At the DFT (PBEsol) level, tetragonal Ba2RuNbO6 in P4/mmm (at 1.5 GPa) shows a volume per atom of 12.9 Å³ per atom. In the lab, Al3GaO6 (alloy, R-3c) shows a band gap of 7.88 eV (film, XPS energy-loss onset). According to DFT (PBEsol), monoclinic Al3GaO6 in Cm (-3% biaxial strain in the (010) plane) has a calculated minimum direct band gap of 4.307 eV. At the MACE-MPA-0 (machine-learned potential) level, MnCo in R-3m (-1% uniaxial strain along [11-20]) shows a volume per atom of 10.7 Å³ per atom. According to r2SCAN+rVV10, monoclinic In2Al2P3As in Pm has a bulk modulus B of 77 GPa. At the r2SCAN meta-GGA level, WSiC2 in P3m1 (P3m1 order with 38% unlike pairs) shows an E_form of 0.19 eV/atom. According to DFT (PBEsol), cubic Hf3N4 has a frequency of the lowest Γ-point optical mode (negative values denote imaginary frequencies) of 102.7 cm^-1 and a birefringence n∥ − n⊥ relative to the optic axis of 0.000. According to r2SCAN meta-GGA, orthorhombic Ag3As in Pmm2 (-1% biaxial strain in the (001) plane) has a volume per atom of 17.8 Å³ per atom. According to DFT (PBEsol), monoclinic Cu3PS2Se2 in C2 (+4.5% shear strain between [100] and [010]) (remark: without LO-TO splitting) has a highest phonon wavenumber at q = 0 (without LO–TO splitting) of 435 cm^-1. At the r2SCAN+D3(BJ) level, delafossite ScCuO2 in R-3m shows an average electron effective mass of 0.68 m_e. At the MACE-MPA-0 (machine-learned potential) level, tetragonal CrMoB2 in I-4m2 shows a C44 of 204.6 GPa. According to PET-OMat-S (machine-learned potential), orthorhombic RhCo2Ni in Pmm2 (remark: without LO-TO splitting) has a highest phonon wavenumber at q = 0 (without LO–TO splitting) of 272 cm^-1. As measured, SnSe2 (P-3m1) has a formation enthalpy of -124.7 kJ/mol (298 K). According to DFT-LDA, 1T-SnSe2 has an E_form of -0.37 eV/atom. At the DFT (PBEsol) level, monoclinic HfTaN in Pm shows a DOS within ~0.4 eV of EF of 0.370 states/eV per atom. In the lab, GaP0.2As0.8 (alloy, F-43m) shows a band gap of 1.67 eV (polycrystal, 1e+17 carriers per cm³, 300 K, direct, electroreflectance). At the HSE03 level, Ga5PAs4 in Cm (on the lattice of In5PAs4) shows a calculated energy band gap of 0.00 eV. According to DFT (PBE), tetragonal In2PAs in P-4m2 (remark: doubtful) has a Hill shear modulus of 25.08 GPa, a modulus of elasticity (Hill average) of 65.08 GPa, a C11 of 89.81 GPa, a C12 of 29.52 GPa, a C13 of 41.41 GPa and a C33 of 77.38 GPa. According to DFT-LDA, cubic MgMn2Se4 in Fd-3m has a net spin moment of 0.60 μB per atom. At the SevenNet-l3i5 (machine-learned potential) level, hexagonal perovskite RbNiCl3 (-2.25% biaxial strain in the (0001) plane) shows a frequency of the lowest Γ-point optical mode (negative values denote imaginary frequencies) of 43.43 cm^-1. At the rVV10 level, orthorhombic WMoTe4 in Pmmn shows a frequency of the lowest Γ-point optical mode (negative values denote imaginary frequencies) of 21.78 cm^-1. According to HSE03, a freestanding sheet of SnHfS2Se2 has a valence band maximum below the vacuum level of 6.39 eV. According to DFT (PBE), hexagonal Lu2ScAlO6 in P-6m2 has an E_form of -3.36 eV/atom. At the r2SCAN meta-GGA level, tetragonal TaMoCuAl5 in P4/mmm (-1% biaxial strain in the (001) plane) shows a lattice constant a of 3.748 angstrom, a cell parameter along the c axis of 8.398 angstrom, a density of 6.690 g/cm3, an average nearest-neighbor distance ⟨dNN⟩ of 2.650 angstrom, a smallest first-neighbour distance of tantalum of 2.650 angstrom and a distance from Ta to its farthest first-shell neighbor of 2.907 angstrom. According to WC, orthorhombic Ni4SiGe3 in Pmn21 (+1.5% uniaxial strain along [001]) has a calculated energy band gap of 0.00 eV. According to DFT (PBE), a freestanding sheet of In2Ga2SSe3 (+2.4% biaxial strain in its plane) (remark: doubtful) has a valence band maximum below the vacuum level of 5.98 eV. At the r2SCAN meta-GGA level, tetragonal HfZr2N3 in I4/mmm shows a calculated energy band gap of 0.00 eV. At the DFT (PBEsol) level, trigonal GaAlB2N4 in P3m1 (-0.75% biaxial strain in the (0001) plane) shows a lattice constant a of 2.834 angstrom, a cell parameter along the c axis of 18.99 angstrom, a density of 4.384 g/cm3, an average nearest-neighbor distance ⟨dNN⟩ of 1.671 angstrom, a smallest first-neighbour distance of boron of 1.511 angstrom and a distance from B to its farthest first-shell neighbor of 1.721 angstrom. According to DFT-LDA, L21 ZnCo2Ge has a net spin moment of 0.00 μB per atom. According to DFT (PBE), hexagonal TiMoN2 in P-6m2 has an in-plane ρ0 × λ (⊥ c) of 9.457 10⁻¹⁶ Ω m² and an out-of-plane (c-axis) ρλ product of 14.25 10⁻¹⁶ Ω m². According to HSE06 hybrid DFT, A-site-ordered spinel CuInCr4S8 has a net spin moment of 0.86 μB per atom. At the DFT (PBEsol) level, monoclinic Mn6PtNi5 in P2/m shows a net spin moment of 2.19 μB per atom. At the DFT (PBE) level, a sheet of Mo2SeS3 shows an average electron effective mass of 0.50 m_e. According to DFT (PBE), hexagonal HfC in P63mc (-0.5% biaxial strain in the (0001) plane) has a volume per atom of 15.7 Å³ per atom. Experiment gives MnS (Fm-3m) a volume of 17.82 Å³/atom (diffraction). At the DFT (PBE) level, cubic MnS in Fm-3m (remark: not the ground state) shows a volume per atom of 17.1 Å³ per atom.